| Formula | Symmetry | Case | Method | Remark | Calculated band gap [eV] | measured |
|---|---|---|---|---|---|---|
| CoVGe(100) slab | #62 | 14.9 Å thin film | HSE | - | 0.00 | - |
| AgPt2Mo | #123 | - | HISS+SOC | - | 0.00 | - |
| CuPd2Fe(100) slab | #139 | 7.8 Å thin film | HSE | - | 0.00 | - |
| Sn5Cd3Zn3GeAs12 | #1 | - | r²SCAN | doubtful: the gap is so narrow that the bands may be crossed or inverted | 0.12 | - |
| Ni2Mn(001) slab | #141 | 16.2 Å thin film | HSE | - | 0.00 | - |
| TiZrGe2O8(100) slab | #35 | 9.6 Å thin film | HSE | - | 2.80 | - |
| Bi3GaO6 | P21/c | - | GGA-PBEsol | - | 2.09 | - |
| Pb2NaRbAs2 | #156 | - | HISS | - | 0.56 | - |
| SnCaF6(001) slab | #225 | 12.7 Å thin film | HSE12s | - | 7.95 | - |
| AgKO2 | #10 | - | r2SCAN-L | - | 0.69 | - |
| Cs3Bi3S3Te2Se | Cm | - | HSE | - | 1.78 | - |
| CsCl-type AgLa(110) slab | #221 | 15.9 Å thin film | GGA-PBEsol | - | 0.00 | bulk AgLa (Pm-3m): band gap = 0 eV (a metal, no gap) |
| Pb4At7I | #8 | - | HSE | - | 2.23 | - |
| Sr3BaO8 | #69 | - | HSE | - | 4.19 | - |
| Hf2CSn(11-20) slab | #160 | 6.6 Å thin film | HSE | - | 0.00 | - |
| Pb8Se3TeS4 | #6 | - | GGA-PBEsol | - | 0.19 | - |
| Sc2CF2 | #164 | two-dimensional structure, 1L | HSE06+D3 | - | 1.93 | - |
| NbC2 | P63/mmc | - | r²SCAN | - | 0.00 | - |
| Zn2Mg2Sr(100) slab | #139 | 13.3 Å thin film | HSEsol | - | 0.00 | - |
| VTa8(110) slab | #139 | 13.8 Å thin film | HISS | - | 0.00 | - |
| In3Y6O2(101) slab | #139 | 13.7 Å thin film | MS1 | - | 0.00 | - |
| BiHgAs(11-20) slab | #156 | 10.2 Å thin film | DFT-LDA | - | 0.41 | - |
| Al3Cu3Ni | #160 | - | DFT-LDA | - | 0.00 | - |
| rubidium tin trichloride(100) slab | #11 | 11.0 Å thin film | HSEsol | - | 4.19 | - |
| Y2GeAs | - | thin (010)-oriented layer, ~11 Å thick, indexed on the ordered crystal's axes, outermost Y replaced by Sc | HSE | - | 0.00 | - |
| RuRhCo | I4mm | - | HSE | - | 0.00 | - |
| MoNb4(110) slab | #87 | 20.6 Å thin film | HSE | - | 0.00 | - |
| Cd4SSe2Te | I-42m | (100) surface, 15.3 Å film | HISS | doubtful: the cell's symmetry or starting geometry may have kept it from a lower structure | 1.25 | - |
| marrite (PbAgAsS3) | - | (001)-oriented surface, 3.6 Å thin film | TASK | - | 2.31 | - |
| AuK4Br2Cl | #10 | - | MN12-SX | - | 3.55 | - |
| MoWSSe3 | #6 | - | r2SCAN+D3(BJ) | - | 0.97 | - |
| Ag2SrS2(0001) slab | #164 | 20.7 Å thin film | HLE17 | doubtful: the run may have ended in a false, metastable or unconverged electronic or spin state | 1.88 | - |